| Compound | Space group | System | Method | Remark | Result | lab value |
|---|---|---|---|---|---|---|
| TaNbBi2 | Pmm2 | -1% biaxial strain in the (010) plane | r²SCAN | - | E(ε) − E(0) 1.447 meV/atom; direction-averaged in-plane stress σ_ip (positive for tension) -1.044 GPa | - |
| β-MoGe2 | I4/mmm | - | rev-vdW-DF2 | - | cell volume per atom 15.2 A^3/atom | MoGe2 (Pnma): volume 15.65 Å³/atom (diffraction) |
| Ga2GeS | R-3m | on the lattice of Sc2GeS | PET-OMat-S (machine-learned potential) | without LO-TO splitting | top zone-centre optical mode 157 cm⁻¹ | - |
| Ag2HgSiSe4 | Pmn2_1 | - | r²SCAN | - | effective mass of electrons 0.09 m0 | - |
| SrCoO6I | P312 | - | BLYP | - | calculated bandgap 0.54 eV | - |
| Ba4N2HBr | R-3m | -0.75% biaxial strain in the (0001) plane | r²SCAN | - | calculated bandgap 1.35 eV | - |
| BaZnCd | C2/m | - | HSE06 | - | cell volume per atom 29.7 A^3/atom | - |
| V4CuRe3As4 | I4mm | - | PBEsol | doubtful: the cell and its end members may not have kept one structure | excess enthalpy over a mechanical mixture of P4/nmm VCuAs and P4/nmm VReAs -35.56 meV/atom | - |
| NiRh2Zn3 | P4/mmm | - | HSE06 | - | calculated bandgap 0.00 eV | - |
| MgCdPbZnSe4 | I-4 | +1% uniaxial strain along [110] | HSE06 | - | calculated bandgap 1.93 eV | - |
| cubic CsO4Cl | - | - | RS-DDH | - | calculated bandgap 10.03 eV | - |
| GaAl3N3As | Cm | at 2 GPa | HSE06 | - | calculated bandgap 0.00 eV | - |
| CaVO3 | Cmcm | - | r²SCAN | - | cell volume per atom 16.7 A^3/atom | - |
| CaS3 | Aea2 | -2.25% biaxial strain in the (001) plane, other dimensions held | PBEsol | doubtful | mean high-frequency relative permittivity 7.332; long-wavelength index of refraction (isotropic average) 2.708 | - |
| OsIr7 | Fm-3m | - | SevenNet-0 (machine-learned potential) | - | formation enthalpy 0.00 eV per atom | - |
| ordered Mg0.75Hg0.25O | Pmmm | - | r²SCAN-L | - | effective mass of electrons 0.25 m0 | - |
| ordered TaAl1.5In0.5 | Fmmm | - | HSE06 | - | Θ_D (elastic) 302.9 K | - |
| Pt2Cu3Al3 | P-62m | - | revTPSS | - | electronic density of states near the Fermi level (within about 0.2 eV) 0.271 states/eV per atom | - |
| InGaAl4P2Bi4 | Cm | - | rev-vdW-DF2 | doubtful: the pseudopotential, basis or grid may have caused an error | softest optical mode frequency at q = 0 (negative if unstable) -31.38 cm⁻¹ | - |
| CdMn2ZrO6 | R3 | - | HSE06 | - | cell volume per atom 11.5 A^3/atom | - |
| Hf2Pd2LiAg | Amm2 | - | PBEsol | - | cell volume per atom 16.8 A^3/atom | - |
| HgMg4STe4 | R3m | - | PBEsol | without LO-TO splitting | top zone-centre optical mode 355 cm⁻¹ | - |
| Li2Ge | Cmcm | - | HSE06 | - | cell volume per atom 15.4 A^3/atom | - |
| YCuGe | P6_3mc | on the lattice of YAuGe | r²SCAN | - | electronic density of states near the Fermi level (within about 0.2 eV) 0.145 states/eV per atom | - |